First-principles data

NiPd3Ge4 in Pm, #6, +2.4% biaxial strain in the (001) plane, other dimensions held
functional: PBEsol
D(E) averaged from about 0.2 eV below to about 0.2 eV above EF: 0.295 states/eV per atom
E_strain: 16.34 meV per atom
average in-plane stress (tensile positive): 6.876 GPa

HfZrCN in P4/mmm, at 1.5 GPa
functional: PBE
remark: without LO-TO splitting
maximum zone-center phonon frequency (no LO-TO splitting): 543 cm^-1

WVTe4, nanosheet
functional: HSEsol
magnetic moment per atom: 0.2 μB/atom

L12 ScIn3
functional: PBEsol
atomic volume: 22 Å^3/atom
experiment: volume 22.18 Å³/atom (diffraction)

ordered AlP0.5As0.5 in Pmn21, #31
functional: HSE06@PBE
calculated bandgap: 2.0 eV

PbGeSiS6 in P2, #3
functional: SevenNet-l3i5 (machine-learned potential)
remark: without LO-TO splitting
maximum zone-center phonon frequency (no LO-TO splitting): 512 cm^-1

CuSn4As3 in P-6m2, on the lattice of CuCd4As3
functional: PBE+D3(BJ)
D(E) averaged from about 0.2 eV below to about 0.2 eV above EF: 0.495 states/eV per atom

ordered Ga0.5Al0.5N in P3m1, #156, +2% biaxial strain in the (11-20) plane, other dimensions held
functional: SevenNet-0 (machine-learned potential)
E_strain: 11.69 meV per atom
average in-plane stress (tensile positive): 8.084 GPa

4H-metallic silver
functional: PBEsol
atomic volume: 17 Å^3/atom
experiment: volume 18.04 Å³/atom (diffraction)

cubic ReO3 in Pm-3m, +1.5% biaxial strain in the (110) plane
functional: WC
remark: doubtful
D(E) averaged from about 0.2 eV below to about 0.2 eV above EF: 0.223 states/eV per atom

Hf3Nb3Al6C10 in P-3m1, #164
functional: PBEsol
atomic volume: 11 Å^3/atom

ZrO2 in P42/nmc
functional: AM05
Hill-averaged shear modulus GH: 79.99 GPa
aggregate Young's modulus Y (VRH): 211.6 GPa
elastic stiffness coefficient c11: 378.4 GPa
elastic stiffness coefficient c12: 219.8 GPa
elastic stiffness coefficient c13: 73.97 GPa
experiment: Young's modulus 200 GPa (TZP ceramic); ZrO2 (baddeleyite, P21/c): shear modulus 97 GPa